Within HSE06 hybrid DFT, KN3 in R-3m is found to have a V/N of 20.9 Å³/atom. When KN3 (I4/mcm) is measured, the volume is 16.62 Å³/atom (diffraction).
ordered Ga0.6Al0.4As0.6P0.2Sb0.2 in C2, #5 was studied in GFN1-xTB (tight binding), where its V/N equals 23.6 Å³/atom.
Within BEEF-vdW, ordered In0.5Ga0.5P in P4/mmm, #123 is found to have a V/N of 19.6 Å³/atom.
ordered Si0.75Ge0.25O2 in P-4, #81 was studied in DFT (PBEsol), where its V/N equals 15.3 Å³/atom.
Within DFT (PBEsol), ordered Ta0.5Nb0.5N in P-62m, #189 is found to have a V/N of 10.6 Å³/atom.
Within HSE06 hybrid DFT, SnAuRuEr in I-4m2, #119 is found to have a V/N of 19.0 Å³/atom.
ordered MnAl0.25Ga0.75Ge in I4mm, #107 was studied in SOGGA, where its V/N equals 14.3 Å³/atom.
Within PET-OMAD-S+D3(BJ) (machine-learned potential), Mg5SrTeSe5 in P1, #1 is found to have a V/N of 21.7 Å³/atom.
Within r2SCAN meta-GGA, Cd3CaO2S2 in Pmm2, #25 is found to have a V/N of 17.9 Å³/atom.
Within DFT (PBEsol), NiY6Br10 in P-1, #2 is found to have a V/N of 30.1 Å³/atom.
In2CuAgSe2Te2 in C2, #5 was studied in HSE06 hybrid DFT, where its V/N equals 29.3 Å³/atom.
Within DFT (PBEsol), GaInCuAgSe2Te2 in C2, #5 is found to have a V/N of 27.0 Å³/atom.
PtCs2F4Cl2 in I4/mmm, #139 was studied in DFT (PBEsol), where its V/N equals 22.5 Å³/atom.
Within MACE-MPA-0 (machine-learned potential), RbLuO2 in P63/mmc is found to have a V/N of 16.5 Å³/atom. Experiment gives RbLuO2 (R-3m) a volume of 15.98 Å³/atom (diffraction).
Within DFT (PBEsol), Nb2C in P-3m1 is found to have a V/N of 13.8 Å³/atom.
CrPS4 in C2/m, #12 was studied in r2SCAN+rVV10, where its V/N equals 20.3 Å³/atom. In the lab, CrPS4 (C2) shows a volume of 20.16 Å³/atom (diffraction).
Zn4InMgCa in I-4m2, #119 was studied in r2SCAN meta-GGA, where its V/N equals 19.1 Å³/atom.
CrLaCl6 in Fm-3m, #225 was studied in r2SCAN meta-GGA, where its V/N equals 33.5 Å³/atom.
Bi2InY in P4/mmm, #123 was studied in DFT (PBEsol), where its V/N equals 27.9 Å³/atom.
Within DFT (PBEsol), CdCaGe in P4/nmm, #129 is found to have a V/N of 23.0 Å³/atom.
Nb2Sr2O7 in C2/m, #12 was studied in DFT (PBEsol), where its V/N equals 17.6 Å³/atom. In the lab, Nb2Sr2O7 (Cmc21) shows a volume of 13.58 Å³/atom (diffraction).
AuNiPd2 in P4/mmm, #123 was studied in EAM (force field), where its V/N equals 14.5 Å³/atom.
Cu4Sn in P4/nbm was studied in HSE06 hybrid DFT, where its V/N equals 15.1 Å³/atom.
Within PET-OMat-S (machine-learned potential), PtPdCo4Ni2 in Pm, #6 is found to have a V/N of 12.2 Å³/atom.
PtAgCu2 in I4/mmm was studied in r2SCAN meta-GGA, where its V/N equals 13.8 Å³/atom.
Within DFT (PBEsol), TiCu5 in F-43m is found to have a V/N of 12.3 Å³/atom.
ordered K2.5Li0.5As in R-3m, #166 was studied in HSE03, where its V/N equals 32.9 Å³/atom.
Within r2SCAN meta-GGA, WCo5Al4 in P4/mmm is found to have a V/N of 11.5 Å³/atom.
Nb2AgCuCs4S8 in F222, #22 was studied in HSE06 hybrid DFT, where its V/N equals 32.9 Å³/atom.
Within rVV10, As7P5Te12 in Cm, #8 is found to have a V/N of 27.7 Å³/atom.
PtZn3 in Pmmn was studied in DFT (PBEsol), where its V/N equals 13.8 Å³/atom.
Zn2IrCa in Cmcm, #63 was studied in r2SCAN+SOC, where its V/N equals 19.1 Å³/atom.